Computed values

MgCdZn2S4 (space group I-42m), -1.5% uniaxial strain parallel to [110] by r²SCAN → frequency of the lowest Γ-point optical mode (negative values denote imaginary frequencies) 75.67 cm⁻¹, ⟨ε∞⟩ 4.980, directionally averaged long-wavelength refractive index 2.232
Nb3Mo (space group Fm-3m) by r²SCAN → average volume per atom 17.3 Å3/atom
TaPd2Ni (space group P4/mmm), (001) biaxial strain, ε = -1.2% by vdW-DF2 → DOS within ~0.2 eV of EF 1.795 states/eV per atom, mean Fermi speed 1.570 10⁵ m/s, DOS spin polarization near EF 22.88 %, largest atomic spin magnetic moment 0.268 Bohr magnetons, strain energy 3.287 meV per atom, mean biaxial stress (tension positive) -2.791 GPa
TiAuZnIn (space group F-43m) by r2SCAN+rVV10 → DOS within ~0.2 eV of EF 0.724 states/eV per atom, mean Fermi speed 2.713 10⁵ m/s
NaLiAu2Pb2Te4 (space group P2), -2% uniaxial strain along [100] by HSE06 → average volume per atom 31.1 Å3/atom
HgAl2Se2Te2 (space group C2) by r²SCAN (remark: doubtful) → electron effective mass 0.22 mₑ
silver tetrachloroaurate (AgAuCl4) (space group C2/c), +2% (001) biaxial strain, out-of-plane dimension fixed by PET-OMAD-S+D3(BJ) (machine-learned potential) → frequency of the lowest Γ-point optical mode (negative values denote imaginary frequencies) 26.95 cm⁻¹
MgHfF6 (space group Fm-3m) by LDA → frequency of the lowest Γ-point optical mode (negative values denote imaginary frequencies) 20.34 cm⁻¹
Ti2H (space group C2/m) by HSEsol → average volume per atom 11.5 Å3/atom
Zn6S5Se (space group C222) by M06-HF → computed energy gap 8.21 eV
Hg4Zn2S3Se3 (space group P3m1) by HSE06 → computed minimum direct energy gap 0.437 eV
CaZnHgF6 (space group Imm2) by r²SCAN (remark: doubtful) → harmonic mean of the directional hole effective masses 4.813 mₑ
ordered Ga0.2Al0.8N (space group Immm) by r²SCAN → formation energy from the elements -1.24 eV/atom
Al3P2As (space group I-4m2) by vdW-DF-cx (remark: doubtful: it includes the strain energy of another functional's geometry) → formation energy from the elements -0.56 eV/atom
VGeAs (space group I4mm) by optB88-vdW → computed energy gap 0.00 eV
Ti2CuGe (space group P4/mmm) by PET-OMat-S (machine-learned potential) → GH 48.76 GPa, Young's modulus (Voigt–Reuss–Hill average) 129.4 GPa, C11 160.6 GPa, C12 89.36 GPa, C13 114.0 GPa, C33 181.3 GPa
CuAsN2 (space group I-42d), at the lattice parameters of CuPN2 by GW (G0W0 from HSE06) → computed minimum direct energy gap 2.397 eV
Cs2SiGeH6 (space group Pm) by PBEsol+D3 → average volume per atom 19.6 Å3/atom
Ti3RuCN3 (space group P4mm) by PET-MAD-S 1.6 (machine-learned potential) → frequency of the lowest Γ-point optical mode (negative values denote imaginary frequencies) -61.13 cm⁻¹
MgCd2Hg2Se5 (space group I-4m2) by MACE-MPA-0 (machine-learned potential) → formation energy from the elements -0.59 eV/atom
YAuOSe (space group Cmme) by MACE-MPA-0 (machine-learned potential) → GH 31.24 GPa, Young's modulus (Voigt–Reuss–Hill average) 80.95 GPa, Poisson's ratio (Voigt–Reuss–Hill average) 0.296, longitudinal sound speed in the polycrystalline material 3.614 km s⁻¹, transverse acoustic velocity vT in polycrystalline form 1.947 km s⁻¹, Debye temperature derived from elastic moduli 241.7 K
TiAgCuSn (space group F-43m), at the lattice parameters of TiRhCuSn by HSE06 (remark: doubtful) → magnetization M 0.00 μB per atom
Zr2Sn (space group I4/mcm) by HSE06 → bulk modulus K 113 GPa
BaZrN2 (space group P4/nmm) by GAM → computed minimum direct energy gap 1.288 eV; vs measured: smallest direct gap = 1.99 eV (298 K, diffuse reflectance)
silica (SiO2) (space group Ama2) by r²SCAN → frequency of the lowest Γ-point optical mode (negative values denote imaginary frequencies) 30.57 cm⁻¹
KBeSb (space group P6_3/mmc) by r²SCAN (remark: without LO-TO splitting) → ω_max(Γ) 499 cm⁻¹
MgCu4In (space group F-43m) by PBEsol → DOS within ~0.2 eV of EF 0.447 states/eV per atom
ZB gallium arsenide by AFQMC → cohesive energy Ec 3.391 eV/atom; vs measured: cohesive energy = 3.17 eV per atom (enthalpy of atomisation)
B3P2Sb (space group Imm2), uniaxial strain ∥ [100]: +3.6%, transverse dimensions constant by r²SCAN → strain energy 16.81 meV per atom, longitudinal stress in uniaxial tension (+) or compression (−) 10.75 GPa
Sc2RuIn (space group P4/mmm) by WC → computed energy gap 0.00 eV
SnHfSi2O8 (space group Cmm2) by PET-OMAD-S (machine-learned potential) → bulk modulus K 233 GPa
Be2Sn2PAs3 (space group C2), (001) biaxial strain, ε = +1.5% by HSE06 → computed energy gap 1.32 eV